DFT results

crystal	space group	case	theory	remark	atomic volume [Å³ per atom]	expt.
C₃H₅N₃O₈	#36	-1.5% biaxial strain in the (001) plane	r2SCAN+D3(BJ)	-	9.8	unstrained C3H5N3O8 (Cmc21): volume 10.48 Å³/atom (293 K, diffraction)
PtAu₄Mg₄	#139	-	PET-MAD-S 1.6 (machine-learned potential)	-	17.1	-
Nb₂TiCrN₄	#74	-	SevenNet-l3i5 (machine-learned potential)	-	10.1	-
NaCaLuH₆	#174	+1.6% biaxial strain in the (11-20) plane	BEEF-vdW	-	11.4	-
ZrMn₂Ga₃	#123	-	MACE-MPA-0 (machine-learned potential)	doubtful: it relaxed to a cell whose proportions differ from the given one's by over 8%	15.5	-
Pb₄Sn₂Se₅Te	#156	at 8 GPa	CAM-B3LYP+SOC	-	27.1	-
ScAgCuAl	F-43m	-	DFT-LDA	-	15.4	-
HgAsP	#24	-	r2SCAN meta-GGA	doubtful	24.3	-
TiCr2AlC2	P63/mmc	at 20 GPa	DFT (PBEsol)	-	9.7	-
B2 SrO	-	at 10 GPa	MACE-MPA-0+D3(BJ) (machine-learned potential)	-	13.9	SrO (Fm-3m) at ambient pressure: volume 17.19 Å³/atom (298 K, diffraction)
OsCl₄	#65	-	r2SCAN+D3(BJ)	-	23.5	-
BaRh₃Zn₂	#191	-	r2SCAN meta-GGA	-	18.1	-
Fe3Al	Fm-3m	-	DFT (PBEsol)	-	11.5	-
W₃VCrN₅	#160	-	HSE06 hybrid DFT	not the ground state	9.6	-
cubic perovskite LaCuO₃	-	-	SevenNet-0 (machine-learned potential)	-	11.6	LaCuO3 (P4/mmm): volume 11.59 Å³/atom (diffraction)
Hf₂NbSnS₈	#10	-	BEEF-vdW	-	23.9	-
NbCd3	Pm-3m	-	WC	-	19.0	volume 18.72 Å³/atom (diffraction)
Y₂Ni₂CGe₂	#12	-	r2SCAN meta-GGA	-	16.2	-
C₄H₅N₃O₂	#1	at 2 GPa	rVV10	-	8.5	C4H5N3O2 (P1) at ambient pressure: volume 9.69 Å³/atom (105 K, diffraction)
InBi₄Se₇	#164	-1% biaxial strain in the (0001) plane	r2SCAN+rVV10	-	28.1	-
Rb₃NaAu₂As₂	#6	-	r2SCAN meta-GGA	-	31.0	-
C₂H₈CaN₂O₄Te₂	#14	at 8 GPa	r2SCAN+rVV10	-	10.5	-
PbGe3O8	C2/m	-0.8% uniaxial strain along [010]	DFT (PBEsol)	-	10.5	-
FeCo7	Fm-3m	+1% biaxial strain in the (001) plane	DFT (PBEsol)	-	10.6	-